When tetragonal LaNiSi in I4_1md is calculated with MACE-MPA-0 (machine-learned potential), the atomic volume is 21 Å3/atom. When rhombohedral Pb4SnS4Te in R3m is calculated with PET-OMat-S (machine-learned potential), the atomic volume is 28 Å3/atom. We ran GGA-PBE on orthorhombic TaNbN2 in Imm2 (Imm2-ordered, unlike-pair fraction 58%) and found that its atomic volume is 11 Å3/atom. Measurements on CoFe (Pm-3m) at ambient pressure find a volume of 11.66 Å³/atom (diffraction). We ran LDA on B2 CoFe in Pm-3m (at 12 GPa) and found that its atomic volume is 10 Å3/atom. We ran SevenNet-0+D3(BJ) (machine-learned potential) on orthorhombic MgInAlO4 in Imma (under uniaxial strain of -1% in the [001] direction) and found that its atomic volume is 11 Å3/atom. We ran SevenNet-l3i5 (machine-learned potential) on hexagonal Ti12BCSi4 in P-62m (biaxial ε∥ = +0.8%, (0001) plane) and found that its atomic volume is 15 Å3/atom. In the lab, RbF (Fm-3m) shows a volume of 22.43 Å³/atom (diffraction). We ran MS2 on hexagonal RbF in P6_3/mmc and found that its atomic volume is 28 Å3/atom. Experimentally, unstrained CuIr2S4 (Fd-3m) has a volume of 17.05 Å³/atom (295 K, diffraction). We ran PET-OMAD-S (machine-learned potential) on thiospinel CuIr2S4 in Fd-3m (-1.5% biaxial strain in the (001) plane) and found that its atomic volume is 16 Å3/atom.